Computed values

[DFT (PBEsol)] Ta5Nb2Co6 (R-3m), (10-11) surface, 4.2 Å film: magnetic moment = 0.15 μB per atom
[r2SCAN meta-GGA] quadruple perovskite YMn3Al4O12, Pb_Mn defect, 1/6 substitution (remark: not the ground state; doubtful: the cells may be in different spin or electronic states, so their differences needn't come from the stated change): net spin moment of the cell = 21 μB
[AM05] monoclinic CoPtNi3Al3 (Pm, no. 6), Al_Ni^{×} defect (site 2 of 3), 24-site supercell: density of states within about 0.4 eV of the Fermi level = 0.547 states/eV per atom
[TPSS] lonsdaleite (carbon) (P63/mmc, no. 194): volume = 5.7 Å³ per atom; vs measured: volume = 5.66 Å³/atom (diffraction)
[DFT (PBEsol)] orthorhombic Au5Ag3In6Sn2 (Pmm2, no. 25), Au_In^{×} defect (site 4 of 4), 32-site supercell, all Δμ = 0 relative to the elemental phases: formation energy = 0.62 eV
[DFT (PBEsol)] cubic Pt3S2O2 (P4232, no. 208): volume = 16.2 Å³ per atom
[GW (G₀W₀@r2SCAN)] Li2PbGeSe4 (I-42m): calculated band gap = 2.16 eV
[DFT (PBEsol)] tetragonal Y2Pt4Ga3Si (P-4m2, no. 115), Pb_Si defect, 1/4 substitution: density of states within about 0.4 eV of the Fermi level = 0.469 states/eV per atom
[BEEF-vdW] tetragonal TaW3GeSi7 (P4mm, no. 99), Nb_W defect (next to 10 Si), dopant: Nb, 16.7%: density of states within about 0.4 eV of the Fermi level = 0.236 states/eV per atom
[WC] Mg3PdAl3Ge2 (P-62m) (remark: doubtful: it includes the strain energy of another functional's geometry): formation energy = -0.39 eV per atom
[HSE06 hybrid DFT] monoclinic Ga3AlP2Sb2 (Pm, no. 6): volume = 24.3 Å³ per atom
[HSE06 hybrid DFT] rhombohedral Zr3TaC2N2 (R-3m, no. 166), V_N^{×} defect, 32-site supercell: density of states within about 0.4 eV of the Fermi level = 0.244 states/eV per atom
[r2SCAN meta-GGA] trigonal Au2In6Sn (P-3m1, no. 164), (10-10) facet, d_slab = 12.1 Å: work function = 4.12 eV
[r2SCAN meta-GGA] Ta3Sn (P4/mmm): density of states within about 0.4 eV of the Fermi level = 0.653 states/eV per atom
[HSE06 hybrid DFT] monoclinic Sc5SiS5 (C2/m, no. 12), (100) facet, d_slab = 5.5 Å: calculated band gap = 0.00 eV
[HSE06 hybrid DFT] ilmenite-type zinc metatitanate: calculated widest gap near the Fermi level = 4.771 eV, calculated gap between filled and empty levels = 4.771 eV; vs measured: band gap = 3.1 eV
[LDA+U] RbMnO2 (P-1), neutral O vacancy (site 4 of 6), 24-atom cell (remark: not the ground state; doubtful: a missing or small moment may come from starting with too little spin, or none): net spin moment of the cell = 24 μB, largest spin moment on one atom = 4.226 μB
[PET-MAD-S 1.6+D3(BJ) (machine-learned potential)] tetragonal BaInAlTe4 (P4/nbm, no. 125): elastic constant C44 = 13.35 GPa, Poisson's ratio (Hill average) = 0.261, longitudinal speed of sound in a polycrystal = 2.864 km/s, transverse speed of sound in a polycrystal = 1.628 km/s, elastic Debye temperature = 161.9 K
[r2SCAN+SOC] hexagonal MgPt2Ga (P63/mmc, no. 194), (11-20) facet, d_slab = 10.6 Å (remark: doubtful): density of states within about 0.2 eV of the Fermi level = 0.444 states/eV per atom
[PBE0] LiZn2GaO4 (I-42m): calculated widest gap near the Fermi level = 4.306 eV, calculated gap between filled and empty levels = 4.306 eV
[HSE06@PBE] orthorhombic hafnium germanate (Cmmm, no. 65), Hf_Ge^{×} defect, 24-site supercell: calculated widest gap near the Fermi level = 4.066 eV, calculated gap between filled and empty levels = 4.066 eV
[DFT (PBEsol)] hexagonal TaRh3 (P63/mmc, no. 194), (0001) facet, d_slab = 6.6 Å: surface energy = 2.68 J/m²
[PBEsol+DMFT] Mn3Co2 (C2/c), (001) surface, 8.7 Å film: largest lasting moment of a d shell in the paramagnet = 3.512 μB, largest instantaneous moment of a d shell = 3.677 μB
[HSE06 hybrid DFT] orthorhombic MgNb2S4 (Pnnm, no. 58), (100) facet, d_slab = 5.7 Å: ionization energy = 4.44 eV
[v2-sregTM] L12 CrPt3, Au_Cr defect, dopant: Au, 25%: density of states within about 0.4 eV of the Fermi level = 1.081 states/eV per atom, spin polarisation near the Fermi level = 39.76 %, net spin moment of the cell = 7.487 μB, largest spin moment on one atom = 2.654 μB
[MACE-MPA-0 (machine-learned potential)] tetragonal YSc2ZrSb2 (I4mm, no. 107): bulk modulus = 74 GPa
[DFT (PBEsol)] YInO3 (Pnma), (100) surface, 5.8 Å film: ionization energy = 5.67 eV
[r2SCAN meta-GGA] orthorhombic Zr2Co2Sn (Cmmm, no. 65), (110) facet, d_slab = 11.2 Å: surface energy = 1.89 J/m²
[DFT (PBEsol)] hexagonal Sc3GaO (P63/mmc, no. 194), (10-10) facet, d_slab = 15.8 Å: density of states within about 0.2 eV of the Fermi level = 1.021 states/eV per atom
[optB86b-vdW] monoclinic AgCuIn2Se2Te2 (C2, no. 5), Bi_Te defect, 1/8 substitution (remark: doubtful): net spin moment of the cell = 0.358 μB, largest spin moment on one atom = 0.101 μB
[r2SCAN+D3(BJ)] tetragonal Sr2ZnO2I2 (I4/mmm, no. 139), two-dimensional structure, 1-layer: formation energy = -2.26 eV per atom
[r2SCAN+rVV10] delta-Pd2Al3, Co_Pd defect, 1/18 substitution: substitution energy = 1.00 eV